| Compound | Symmetry | System | measured | Functional | Calculated band gap [eV] |
|---|---|---|---|---|---|
| NbCsNa2O4 | I-42m, No. 121 | - | - | DD-RSH-CAM | 7.6 |
| InPdAgSc | I-4m2, No. 119 | on the lattice of ScIrPdIn | - | optB88-vdW | 0.0 |
| SrRh2As2 | I4/mmm | +3.6% uniaxial strain along [001] | - | r²SCAN | 0.0 |
| BeMgGeSiAs4 | I-4, No. 82 | on the lattice of MnBeGeSiAs4 | - | HSE03 | 1.3 |
| SnCd3Se4 | I-42m, No. 121 | -2% uniaxial strain along [100] | - | r²SCAN | 1.2 |
| rutile SnO2 | P42/mnm | +2.4% biaxial strain in the (110) plane | SnO2 (P42/mnm): band gap 3.5 eV (n-type electrode) | HISS | 3.5 |
| La3AsS2 | Immm, No. 71 | - | - | HSEsol | 0.0 |
| BeO | F-43m | +3% biaxial strain in the (001) plane | unstrained BeO (wurtzite, P63mc): band gap 10.6 eV | r²SCAN | 7.3 |
| Ga2Te5 | I4/m, No. 87 | +1.2% shear strain between [001] and [110] | Ga2Te5 (I4/m): smallest direct gap 1.36 eV (film, optical absorption corrected for scattering) | LDA+SOC | 0.8 |
| ZnLuLaCa | I4/mmm, No. 139 | - | - | HSE06 | 0.0 |
| Ag2Pd4La | I4/mmm, No. 139 | - | - | mBEEF | 0.0 |
| SnNbHf | I4mm, No. 107 | - | - | PBEsol+DMFT | 0.0 |
| PbSrC4N4S4 | C2, No. 5 | - | - | r2SCAN+SOC | 2.8 |
| PbGe8Si3 | P3m1 | at 2 GPa | - | r2SCAN50 | 1.7 |
| Ni2CoFe | P4/mmm, No. 123 | -1% biaxial strain in the (001) plane | - | PBEsol+DMFT | 0.0 |
| PbFe5 | P-3m1, No. 164 | - | - | r2SCAN+SOC | 0.0 |